We ran r2SCAN meta-GGA on orthorhombic Al₂Ni₂CoTi (space group Amm2) (remark: doubtful: it includes the strain energy of another functional's geometry) and found that its heat of formation is -0.44 eV per atom.
We ran DFT (PBEsol) on RuZrTiN3 (space group P3m1) and found that its crystal density is 7.712 g/cm^3, its mean NN distance is 2.143 Å, its a-axis length is 3.183 Å, its cell parameter along the c axis is 6.926 Å and its mean distance d_avg of the 6 nearest atoms from the Ru site is 2.107 Å.
We ran r2SCAN meta-GGA on monoclinic SnZn₂GeO₆ (space group C2/m) ([001] axis strained uniaxially by -2%) and found that its me* is 0.25 m_e.
We ran r2SCAN meta-GGA on monoclinic Zr₃Si₃N₈ (space group C2) and found that its shortest N nearest-neighbour distance is 1.698 Å and its first-shell N bond distance (max.) is 1.849 Å.
When tetragonal RhLaGe₃ (space group I4mm) is calculated with r2SCAN meta-GGA, the density of states N(E) averaged over approximately EF ± 0.2 eV is 0.312 states/eV per atom.
When Ni is calculated with DFT (PBEsol), the stiffness matrix element C12 is 185.7 GPa, the stiffness matrix element C44 is 153.0 GPa, the highest spin moment of any atom is 0.708 Bohr magnetons, the Poisson's ratio from the Hill-averaged bulk and shear moduli is 0.293, the isotropic aggregate VP is 6.373 km s⁻¹ and the polycrystalline shear wave velocity is 3.449 km s⁻¹. In the lab, Ni (Fm-3m) shows a C12 of 153 GPa (298 K), a C44 of 131.7 GPa (0 K), an ordered moment of 0.6 μB (fcc, for Ni, 0 K, neutron diffraction), a Poisson's ratio of 0.3 (fcc, 298 K), a longitudinal speed of sound of 5.63 km/s (293 K, isotropic solid) and a transverse speed of sound of 2990 m/s.
When LuAu2 (space group I4/mmm) is calculated with WC, the density of states N(E) averaged over approximately EF ± 0.2 eV is 0.329 states/eV per atom.
When orthorhombic In₃P₂Sb (space group C222) is calculated with PET-OMAD-S (machine-learned potential), the Hill shear modulus is 25.43 GPa, the Hill-averaged Young's modulus is 66.05 GPa, the highest phonon frequency at q = 0 for the cell used in the calculation is 308.8 cm⁻¹ and the ΔE vs. I4̄m2 order is 0.849 meV atom⁻¹.
When Cd2SbBr (space group P3m1) (at 8 GPa) is calculated with r2SCAN+rVV10, the density of states N(E) averaged over approximately EF ± 0.4 eV is 0.199 states/eV per atom.
We ran revTPSS on CdSnSb2 (space group R3m) (-4.5% biaxial strain in the (0001) plane) and found that its theoretical band gap is 0.00 eV.
When 15R-ZnS is calculated with DFT (PBE), the lowest Γ-point phonon frequency excluding acoustic modes (imaginary reported as negative) is 48.20 cm⁻¹, the mean high-frequency relative permittivity is 5.915, the n_avg (long-wavelength limit, mean over directions) is 2.432 and the birefringence (ne − no) is 0.010. Experiment gives ZnS (F-43m) an electronic permittivity of 5.13. Experiment gives ZnS (phase not stated) a refractive index of 2.368 (single crystal, at 589.3 nm, 300 K). Experiment gives ZnS (wurtzite, P63mc) a size of the birefringence of 0.004 (single crystal, at 1400 nm).
We ran r2SCAN meta-GGA on cubic TiCo (space group Pm3̄m) (remark: doubtful) and found that its DOS spin polarization near EF is 65.77 %.